YbPO4 in I41/amd by rVV10 → E_form -2.86 eV/atom; vs measured: formation enthalpy -1937 kJ/mol, or -3.346 eV/atom (powder, 298 K, oxide-melt drop solution calorimetry)
B33 ZrNi in Cmcm by HSE06 → E_form -0.45 eV/atom; vs measured: formation enthalpy -97.1 kJ/mol (powder, calorimetry)
heazlewoodite (Ni3S2) by r2SCAN0 → E_form -0.58 eV/atom; vs measured: formation enthalpy -216.3 kJ/mol (heazlewoodite, 298.15 K)
monoclinic Cu2GeS3 by MS2 → E_form -0.28 eV/atom; vs measured: formation enthalpy -213.7 kJ/mol, or -0.3691 eV/atom (298 K, EMF with Cu4RbCl3I2 solid electrolyte)
Cu2ZnSnS4 in I-4 by r2SCAN → E_form -0.57 eV/atom; vs measured: formation enthalpy -0.606 eV per atom (at 298 K, by reaction calorimetry from simple sulphides)
delta-Y2S3 by LDA → E_form -2.20 eV/atom; vs measured: formation enthalpy -1180 kJ/mol (298 K)
chalcopyrite ZnGeAs2 by r2SCAN → E_form -0.23 eV/atom; vs measured: formation enthalpy -73.2 kJ/mol
wurtz-kesterite Li2ZnSnSe4 by r2SCAN+D4 → E_form -0.94 eV/atom
jacobsite (MnFe2O4) by rev-vdW-DF2 → E_form -1.47 eV/atom; vs measured: formation enthalpy -1229 kJ/mol, or -1.8194 eV/atom (298 K)
SbTeI in C2/m by optB88-vdW → E_form -0.23 eV/atom; vs measured: formation enthalpy -55.9 kJ/mol (at 298 K, by electromotive force measurements)
La3Se4 in I-43d by MS2 → E_form -2.13 eV/atom; vs measured: formation enthalpy -1340 kJ/mol (298 K)
montebrasite (LiAl(PO4)(OH)) by revPBE → E_form -2.18 eV/atom